Computed values

Calculations on VNbTa2O10 (Pm) (+1% isotropic strain within the (100) plane) with r2SCAN yield a harmonic average of the effective mass of holes over crystal directions of 2.627 m_e, an E_strained − E_unstrained of 3.406 meV per atom and a direction-averaged in-plane stress σip (positive for tension) of 4.335 GPa.
With PBE, we obtain for Al2Ga4ScYN8 (I-4m2) a harmonic average of the effective mass of holes over crystal directions of 1.520 m_e.
Calculations on 2H-WSe2 (+1.5% isotropic strain within the (0001) plane) with PBE+D3(BJ) yield a low-frequency dielectric constant of 13.4. Measurements on unstrained WSe2 (P63/mmc) find a static permittivity of 9 (along c).
Calculations on simple cubic Bi (Pm-3m) with PET-OMAD-S (machine-learned potential) yield a mean atomic volume of 33.3 Å3/atom. In the lab, Bi (R-3m) shows a volume of 35.38 Å³/atom (diffraction).
With PBE, we obtain for LaHF (F-43m) (pressurized to 12 GPa) a unit cell dimension a of 5.563 Å, a mass density of 6.132 g cm⁻³ and a nearest-neighbor distance averaged over all atoms of 2.409 Å.
With SevenNet-l3i5 (machine-learned potential), we obtain for ZrSi3O8 (P3m1) a formation energy from the elements of -2.82 eV per atom.
Calculations on MoReTe4 (Cm) with r²SCAN+rVV10 yield a DOS near EF (about ±0.2 eV) of 0.380 states/eV per atom.
With PBE, we obtain for Zr3HfO8 (Amm2) (-3% isotropic strain within the (001) plane) (remark: doubtful) a harmonic average of the effective mass of holes over crystal directions of 1.258 m_e.
Calculations on Cd5STe4 (R3m) with PBE yield a mean atomic volume of 34.1 Å3/atom.
With Stillinger-Weber (force field), we obtain for Cd3SSe2 (R3) (+3% isotropic strain within the (0001) plane) a mean atomic volume of 27.9 Å3/atom.
With SevenNet-l3i5 (machine-learned potential), we obtain for Cu2Ba4P3Cl3 (C2/m) (remark: doubtful: it relaxed to a cell whose proportions differ from the given one's by over 8%) a formation energy from the elements of -1.28 eV per atom.
Calculations on 1T-SnS2 ([11-20], [1-100] shear strain component = +1.5%) with GW (G₀W₀@PBE) yield a computed smallest direct gap of 2.587 eV. In the lab, unstrained SnS2 (CdI2 type, P-3m1) shows a smallest direct gap of 2.88 eV (single crystal, forbidden direct transitions, optical absorption).
Calculations on rock-salt HfN with PBE yield a C44 of 116.9 GPa, an isotropic Poisson ratio (VRH) of 0.258, an aggregate compressional wave velocity VP of 5.951 km/s, a S-wave velocity of the polycrystalline material of 3.397 km/s and a ΘD (elastic) of 494.1 K. When it is measured, the C44 is 150 GPa (rock salt), the Poisson's ratio is 0.25 (cubic) and the Debye temperature is 291 K (NaCl type, 298 K, diffraction, X-ray Debye-Waller factors).
Calculations on B2AsSb (P3m1) with WC yield a lowest zone-center optical phonon frequency (negative if imaginary) of 104.6 1/cm.
With HSE06, we obtain for a nanosheet of GeSSe (+1.2% in-plane uniaxial strain perpendicular to the shortest lattice vector) (remark: doubtful) an ionization potential of 6.19 eV.
Calculations on Al4P2AsSb (Pmm2) with SevenNet-l3i5 (machine-learned potential) (remark: without LO-TO splitting) yield a maximum zone-center phonon frequency (no LO-TO splitting) of 395 1/cm.